Crystal & Space group & Case & Theory & Remark & Result & lab value \\
\hline
CuFeS2 & I-42d & - & PBEsol & in its own antiferromagnetic order & net magnetic moment 0.00 μB/atom & - \\
Y3Fe5O12 & Ia-3d & - & LDA & - & formation energy -2.39 eV/atom & formation enthalpy = -4980 kJ/mol (cubic garnet, powder, 298 K, oxide melt drop solution calorimetry) \\
Ba2BiFeS5 & Pnma & - & r2SCAN & - & longitudinal speed of sound 3.49 km/s & - \\
LiBaF3 & Pm-3m, No. 221 & - & r²SCAN+D3 & - & electronic permittivity 2.52 & - \\
monoclinic CrCl3 & - & - & optB86b-vdW & - & calculated least direct gap 1.66 eV & optical gap = 3.1 eV (monoclinic layered, optical transmission) \\
CoGa3 & P42/mnm & - & vdW-DF2 & - & net magnetic moment 0.00 μB/atom & - \\
tetragonal Ni3P & - & - & vdW-DF2 & - & volume 12.0 Å³/atom & volume = 10.98 Å³/atom (diffraction) \\
C15 ZrZn2 & - & - & PBE0 & - & volume 16.8 Å³/atom & volume = 16.86 Å³/atom (diffraction) \\
orthorhombic Ca2Ge & - & - & vdW-DF3-opt2 & - & lattice constant a 7.521 Å; lattice constant b 4.811 Å; lattice constant c 8.949 Å & a = 7.734, b = 4.834, c = 9.069 Å (diffraction, on the paper's own axes) \\
orthorhombic BaSi2O5 & - & - & HSE06+D3 & - & electronic permittivity 2.59 & - \\
BiPS4 & Ibca, No. 73 & - & HSE06 & - & lattice constant a 11.237 Å; lattice constant b 10.715 Å; lattice constant c 20.052 Å & a = 10.601, b = 11.112, c = 19.661 Å (diffraction, on the paper's own axes) \\
rock-salt TbN & - & - & r²SCAN, at 300 K with vibrations & - & volume 15.1 Å³/atom & volume = 15.01 Å³/atom (diffraction) \\
NaCl-type BaO & - & - & PET-OMATPES (a learned potential that was trained on r²SCAN), at its own relaxed structure and not DFT's & - & formation energy -2.83 eV/atom & formation enthalpy = -548 kJ/mol (quoted experimental value) \\
B2 CoAl & - & - & MACE-MPA-0 (a learned potential that was trained on PBE), at its own relaxed structure and not DFT's & - & formation energy -0.61 eV/atom & formation enthalpy = -110 kJ/mol (thermochemical measurement) \\
B2 PdAl & Pm-3m & - & SCAN & - & lattice constant a 3.031 Å & a = 3.053 Å (B2, high-temperature phase, 560-700 C) \\
CeRu4P12 & Im-3, No. 204 & - & HSEsol & in its own antiferromagnetic order & net magnetic moment 0.00 μB/atom & - \\
CrOCl & Pmmn & - & r²SCAN0 & - & lattice constant a 3.183 Å; lattice constant b 3.847 Å; lattice constant c 8.038 Å & a = 3.179 Å (on the paper's own axes) \\
GaCl3 & C2/m, No. 12 & - & LAK & - & lattice constant a 11.985 Å; lattice constant b 6.745 Å; lattice constant c 6.916 Å; cell angle β 124.75 degrees & - \\
LuCo3 & R-3m & - & vdW-DF3-opt2 & - & net magnetic moment 0.89 μB/atom & - \\
KAl3(SO4)2(OH)6 & R-3m, No. 166 & - & LDA & - & lattice constant a 6.911 Å; lattice constant c 16.598 Å & a = 6.982, c = 17.32 Å (alunite) \\
LuFe2O4 & R-3m, No. 166 & - & vdW-DF2 & - & volume 13.0 Å³/atom & volume = 12.34 Å³/atom (diffraction) \\
cubic BAs & F-43m, No. 216 & structure from r2SCAN relaxation & DD-RSH-CAM with spin-orbit coupling & - & calculated least direct gap 3.93 eV & smallest direct gap = 4.12 eV (zinc blende, 300 K, spectroscopic ellipsometry) \\
Zr5Sn3 & P63/mcm & - & r²SCAN+D3 & - & formation energy -0.67 eV/atom & formation enthalpy = -570 kJ/mol \\
Cs2HgSn3Se8 & P212121 & - & MS2 & - & lattice constant a 8.064 Å; lattice constant b 13.091 Å; lattice constant c 18.751 Å & a = 7.92, b = 12.666, c = 18.538 Å (293 K, diffraction, on the paper's own axes) \\